* rhombohedral Al2 C3 Ta5 (space group R-3m): DFT (PBEsol) mass density 12.24 g/cm³, average nearest-neighbor distance ⟨dNN⟩ 2.309 angstrom, lattice parameter a 3.074 angstrom, c lattice constant 49.50 angstrom, mean first-shell distance ⟨R⟩ for the Ta site 2.182 angstrom
* monoclinic As1 Cl1 Fe1 Zn1 (space group Cm), biaxial ε∥ = +2.4%, (001) plane: DFT (PBE) magnetic moment per atom 0.0 Bohr magnetons per atom
* monoclinic Al1 Ga1 In1 N5 Sc2 (space group Cm), (001) plane strained biaxially by +3%, remaining dimensions unchanged: DFT (PBE) CBM effective mass 0.21 m₀
* orthorhombic Nb1 V1 (space group Cmmm), biaxial ε∥ = +2.4%, (010) plane: MACE-MPA-0 (machine-learned potential) minimum optical phonon frequency ω_min at the Γ point (imaginary modes negative) 150.0 cm⁻¹
* trigonal Cu1 S2 Sc1 (space group P3m1), uniaxially strained by -1.6% along [0001]: MACE-MPA-0 (machine-learned potential) energy difference ΔE with respect to the unstrained lattice 1.814 meV/atom, uniaxial stress (+ tensile, − compressive) -1.990 GPa
* orthorhombic Co1 Fe1 (space group Imma): DFT (PBEsol) average volume per atom 11 Å³ per atom; vs experiment: Co1 Fe1 (Pm-3m): volume 11.66 Å³/atom (diffraction)
* cubic TiO2 (titanium dioxide) (space group Fd-3m): HSE06 hybrid DFT calculated bandgap 3.2 eV; vs experiment: TiO2 (phase not stated): band gap 3.2 eV (bulk)
* orthorhombic TiAl3 (titanium trialuminide) (space group Pmm2): MACE-MPA-0 (machine-learned potential) bulk modulus B0 94 GPa; vs experiment: TiAl3 (I4/mmm): bulk modulus 97 GPa (ultrasonic pulse echo)
* Sn3SiO8 (space group Cmmm), +3% uniaxial strain along [001]: DFT (PBE) (remark: doubtful) low-frequency dielectric constant 15
* trigonal Hg1 Mn1 S1 Se1 (space group P3m1), at 2 gigapascals: DFT (PBE) (remark: doubtful) mean density of states in a window of roughly ±0.2 eV centred on EF 0.051 states/eV per atom, spin polarisation of the electronic states near the Fermi level 25.65 %
* alpha-tungsten trioxide (space group P4/nmm), biaxial ε∥ = -1.6%, (001) plane: r2SCAN meta-GGA energy difference ΔE with respect to the unstrained lattice 10.49 meV/atom, avg. in-plane stress (+ = tension) -7.181 GPa
* tetragonal Nb1 O6 Sr2 Ti1 (space group P4/mmm), at 4 gigapascals: r2SCAN meta-GGA mean density of states in a window of roughly ±0.2 eV centred on EF 0.189 states/eV per atom
* Ta1 Te4 W1, freestanding sheet, both in-plane lattice constants changed by +1.5%: RPBE mean density of states in a window of roughly ±0.2 eV centred on EF 0.372 states/eV per atom
* CoTi (space group Pm-3m): DFT (PBE) (remark: doubtful) magnetic moment per atom 0.4 Bohr magnetons per atom
* cubic lithium bismuthide (space group Fm-3m): DFT (PBEsol) minimum optical phonon frequency ω_min at the Γ point (imaginary modes negative) 167.7 cm⁻¹
* SnSi3 (space group P-4m2): GW (G0W0 from PBE) calculated bandgap 0.6 eV